Simulation summary

BiSbSTe$_{2}$ (space group R3m) | GW (G₀W₀@PBEsol) | calculated band gap 0.70 eV
sphalerite zinc telluride, +1.6% uniaxial strain along [001], other dimensions held | PBE0 | calculated smallest direct gap 2.390 eV [experimental value: unstrained ZnTe (cubic, F-43m): band gap 2.2 eV (298 K)]
Ni$_{7}$Al$_{2}$Ga$_{2}$ (space group P-6m2) | DFT (PBE) | volume 12.5 Å³/atom
Fe$_{5}$Ni (space group Cmmm), -0.5% uniaxial strain along [100] | DFT (PBEsol) | lattice constant a 2.798 Å | lattice constant b 3.929 Å | lattice constant c 11.81 Å | density 8.639 g/cm³ | mean distance to the nearest neighbour 2.410 Å | shortest distance from Ni to its first shell of neighbours 2.408 Å
Ag$_{2}$In (space group P6$_{3}$/mmc) | DFT (PBEsol) | volume 18.4 Å³/atom
Bi2RuFeO6 (space group R3), +2.4% biaxial strain in the (0001) plane | DFT (PBE) (remark: not the ground state) | calculated band gap 0.00 eV
MnFePd$_{6}$ (space group Fm-3m) | SevenNet-l3i5 (machine-learned potential) | longitudinal speed of sound in a polycrystal 4.978 km/s | transverse speed of sound in a polycrystal 2.536 km/s | elastic Debye temperature 344.4 K
Bi$_{4}$Sb$_{2}$Te$_{5}$Se (space group P3m1) | PBEsol+D3(BJ) (remark: doubtful: it includes the strain energy of another functional's geometry) | formation energy -0.17 eV/atom
Cs5RbBr6 (space group P-3m1) | PBE+D3(BJ) | formation energy -2.08 eV/atom
Sn2GeSi (space group P3m1) | RPBE | volume 29.8 Å³/atom
Y$_{2}$HfGeO$_{7}$ (space group Cm), at 2.5 GPa | r2SCAN+rVV10 | electron effective mass 0.60 m_e
Co$_{2}$Ni$_{2}$Al$_{3}$ (space group R-3m), +2.4% biaxial strain in the (0001) plane | r2SCAN meta-GGA | density of states within about 0.2 eV of the Fermi level 0.728 states/eV per atom | spin polarisation near the Fermi level -44.96 % | largest spin moment on one atom 1.582 μB
CoTi (space group Pm-3m), on the lattice of CoFe | PET-OMat-S (machine-learned potential) | bulk modulus 286 GPa [experimental value: unstrained CoTi (Pm-3m): bulk modulus 154 GPa]
InAl$_{5}$P$_{3}$As$_{3}$ (space group Cm) | r2SCAN meta-GGA (remark: doubtful) | electron effective mass 0.34 m_e
cubic BaNbO$_{3}$ | r2SCAN meta-GGA | density 6.707 g/cm³ | mean distance to the nearest neighbour 2.219 Å | lattice constant a 4.099 Å | mean distance from the Nb site to its 6 nearest neighbours 2.050 Å [experimental value: a = 4.093 Å (perovskite, second of two samples, powder diffraction)]
stannous oxide (SnO), ultrathin sheet | r2SCAN meta-GGA | ionization potential 5.79 eV
Na4MgAu (space group I422) | MACE-MPA-0 (machine-learned potential) | volume 29.1 Å³/atom
B$_{4}$N$_{3}$As (space group P-6m2), on the lattice of B4N3P | PBE+D3(BJ) | mean distance to the nearest neighbour 1.571 Å | mean distance from the As site to its 3 nearest neighbours 1.571 Å
KCuH$_{2}$Te$_{2}$ (space group Pm), on the lattice of KNaH2Te2 | DFT (PBE) (remark: doubtful) | electron effective mass 0.31 m_e
Li$_{6}$ZnO$_{4}$ (space group P4$_{2}$/nmc), +1.5% biaxial strain in the (001) plane | PET-OMAD-S (machine-learned potential) | energy relative to the unstrained cell 2.472 meV/atom | mean in-plane stress, positive in tension 2.924 GPa
AgCu$_{2}$Al$_{3}$ (space group Fmm2), -0.8% biaxial strain in the (001) plane | r2SCAN meta-GGA | lattice constant a 4.689 Å | lattice constant b 8.827 Å | lattice constant c 8.483 Å | density 5.977 g/cm³ | mean distance to the nearest neighbour 2.495 Å | shortest distance from Cu to its first shell of neighbours 2.344 Å
MnCoAsCl (space group P3m1), at 4 GPa | DFT (PBE) | density of states within about 0.2 eV of the Fermi level 0.667 states/eV per atom | mean Fermi velocity 2.358 10⁵ m/s | spin polarisation near the Fermi level -20.81 % | largest spin moment on one atom 2.698 μB
TiMoC (space group P3m1) | RPBE | density of states within about 0.2 eV of the Fermi level 0.619 states/eV per atom | mean Fermi velocity 2.038 10⁵ m/s
Sr2TiMnO6 (space group P4/mmm), -0.8% biaxial strain in the (001) plane | DFT (PBEsol) (remark: not the ground state) | lattice constant a 3.826 Å | lattice constant c 7.692 Å | density 5.515 g/cm³ | mean distance to the nearest neighbour 2.056 Å | shortest distance from O to its first shell of neighbours 1.878 Å | longest distance from O to its first shell of neighbours 1.968 Å